Calculated properties

With PBEsol, we obtain for Ba₂PrRuO₆ (P4/mmm) (+1.5% uniaxial strain along [100]) (remark: doubtful: the run may have ended in a false, metastable or unconverged electronic or spin state) a DOS near EF (about ±0.2 eV) of 0.926 states/eV per atom, a spin polarization around the Fermi energy of -15.73 %, a maximum atom-resolved spin moment of 1.025 μ_B, a strain energy Es of 13.89 meV per atom and a longitudinal stress in uniaxial tension (+) or compression (−) of 3.477 GPa. Experiment gives unstrained Ba2PrRuO6 (P21/c) an ordered moment of 2.2 μB (for Pr, give or take 0.1, at 7 K, by neutron diffraction).
Calculations on Ru2B3 (P63/mmc) with TPSS yield a computed E_gap of 0.00 eV.
Calculations on La₂Nb₂O₇ (C2/m) with MACE-MPA-0 (machine-learned potential) yield an E_f of -3.01 eV/atom.
Calculations on Rb2K2ZnBi2 (R-3m) with r²SCAN yield an incompressibility of 12 GPa.
Calculations on cupric hexafluorosilicate (P-31c) with r²SCAN yield a net magnetization of 0.12 μB/atom.
With HSE06@PBE, we obtain for a sheet of InS a computed min. direct gap of 2.648 eV.
Calculations on C4H20Al4Cl2P2O6 (P-1) with HSE06+D3 yield a ρ of 1.601 g/cm³, an avg. NN distance rNN of 1.281 Å, an a-axis length of 5.184 Å, a cell length b of 9.407 Å, a lattice parameter c of 9.504 Å and an average distance from the Al site to its 2 nearest neighbors of 1.775 Å.
Calculations on In₂Al₄N₅As (P3m1) with PET-OMat-S (machine-learned potential) yield an elastic tensor component C44 of 33.34 GPa, a Poisson's ratio from the Hill-averaged bulk and shear moduli of 0.335, a polycrystalline P-wave velocity of 6.356 km/s, a polycrystalline shear wave velocity of 3.163 km/s and a ΘD (elastic) of 437.9 K.
With HSE06, we obtain for ZGP (Pmn2₁) a strong-absorption onset (α = 10 μm⁻¹) of 2.437 eV, a reflectance at 589 nm of 31.71 %, a real part of the complex refractive index at 589 nm of 3.541, an extinction coefficient at 589 nm of 0.348, a real part of the complex refractive index at 193 nm of 2.274 and an extinction coefficient at 193 nm of 2.437. Experimentally, ZnGeP2 (chalcopyrite, I-42d) has a refractive index of 3.1 (mid-infrared).
Calculations on ZrFeRhGa (F-43m) with PBEsol yield an elastic tensor component C44 of 94.83 GPa, a Poisson's ratio from the Hill-averaged bulk and shear moduli of 0.302, a polycrystalline P-wave velocity of 5.890 km/s, a polycrystalline shear wave velocity of 3.135 km/s and a ΘD (elastic) of 428.9 K.
Calculations on Ga3Al5PAs7 (Pm) with r²SCAN yield a cell volume per atom of 22.5 Å^3/atom.
With PET-OMat-S (machine-learned potential), we obtain for Au₈Cd₃ (C2/m) an incompressibility of 110 GPa.